Simulation summary

HSE06 with spin-orbit coupling predicts that cubic Zn3Al2Ge3As8 [#217] has a calculated electronic band gap of 0.82 eV.

As measured, ZnS2 (Pa-3) has a band gap of 2.7 eV. hybrid DFT (HSE06) gives tetragonal zinc disulfide (ZnS2) [#113] a calculated electronic band gap of 3.10 eV.

G0W0 with spin-orbit coupling gives orthorhombic Ca7Mg2Te4Se5 [#44] a calculated electronic band gap of 3.09 eV.

r²SCAN+U gives rhombohedral HfVO3 [#148] a calculated electronic band gap of 2.39 eV.

DFT (r2SCAN) predicts that tetragonal BaZrO2Te [#99] has a calculated electronic band gap of 1.01 eV.

HSEsol gives monoclinic Al31BiSb16As16 [#3] (spin-paired calculation) a calculated electronic band gap of 0.81 eV.

hybrid DFT (HSE06) gives triclinic Ba8Bi4Rh3IrO20 [#1] a calculated electronic band gap of 1.05 eV.

HSEsol predicts that BaCN2 [R-3m] has a calculated electronic band gap of 3.98 eV.

r²SCAN+rVV10 predicts that triclinic CrSn2O4(PO4)2 [#2] has a calculated electronic band gap of 2.43 eV.

hybrid DFT (HSE06) gives monoclinic TbCuSeS [#14] (remark: 4f levels left out) a calculated electronic band gap of 1.75 eV.

r²SCAN+rVV10 predicts that CsSc3Te4 [R-3m] has a calculated electronic band gap of 0.00 eV.

hybrid DFT (HSE06) predicts that AgCu2SbTe4 [I-42m] has a calculated electronic band gap of 0.00 eV.

hybrid DFT (HSE06) gives tetragonal SrRuH8 [#142] a calculated electronic band gap of 4.51 eV.

DFT (r2SCAN) predicts that trigonal LiZr2Ta2C3O2 [#156] has a calculated electronic band gap of 0.00 eV.

DFT (r2SCAN) predicts that orthorhombic CaLa2ZrO6 [#73] has a calculated electronic band gap of 3.29 eV.

hybrid DFT (HSE06) predicts that tetragonal Zn2SnSe4 [#82] has a calculated electronic band gap of 1.77 eV.

hybrid DFT (HSE06) predicts that orthorhombic PbZrO4 [#65] has a calculated electronic band gap of 2.45 eV.

DD-r²SCANH predicts that PF5 [P63/mmc] has a calculated electronic band gap of 15.12 eV.

hybrid DFT (HSE06) gives tetragonal LiMg4Zn2AlTe8 [#119] a calculated electronic band gap of 1.97 eV.

hybrid DFT (HSE06) gives tetragonal sodium peroxide (Na2O2) [#142] a calculated electronic band gap of 4.56 eV.

Experimentally, ScVO4 (I41/amd) has an optical gap of 3.49 eV (77 K, lowest band of the luminescence excitation spectrum). DFT (r2SCAN) predicts that orthorhombic scandium vanadate (ScVO4) [#63] has a calculated electronic band gap of 3.44 eV.

hybrid DFT (HSE06) predicts that RuC53 [F-43m] has a calculated electronic band gap of 3.79 eV.

hybrid DFT (HSE06) predicts that rhombohedral CoAlSi2Te6 [#146] has a calculated electronic band gap of 1.62 eV.

hybrid DFT (HSE06) predicts that Mg12CdZn2TcTe16 [I-42m] has a calculated electronic band gap of 2.40 eV.

hybrid DFT (HSE06) gives monoclinic PtTe5 [#10] a calculated electronic band gap of 0.00 eV.

hybrid DFT (HSE06) predicts that K2Pb2Si2O7 [P-3m1] has a calculated electronic band gap of 4.27 eV.

Experimentally, AlN (hexagonal) has a band gap of 6.2 eV (300 K, direct). GW (G₀W₀@r²SCAN) gives tetragonal aluminum nitride (AlN) [#129] a calculated electronic band gap of 5.14 eV.

r²SCANh gives monoclinic RbCa8Ga9Ta2WSi6O42 [#5] a calculated electronic band gap of 4.68 eV.

hybrid DFT (HSE06) predicts that tetragonal EuZn7Ni8(CN)32 [#121] has a calculated electronic band gap of 2.14 eV.

hybrid DFT (HSE06) predicts that cubic actinium oxide (Ac2O3) [#206] has a calculated electronic band gap of 3.96 eV.

hybrid DFT (HSE06) gives orthorhombic Cd5(SH)S4Cl [#31] a calculated electronic band gap of 2.49 eV.

hybrid DFT (HSE06) gives rhombohedral ReN2H [#160] a calculated electronic band gap of 0.69 eV.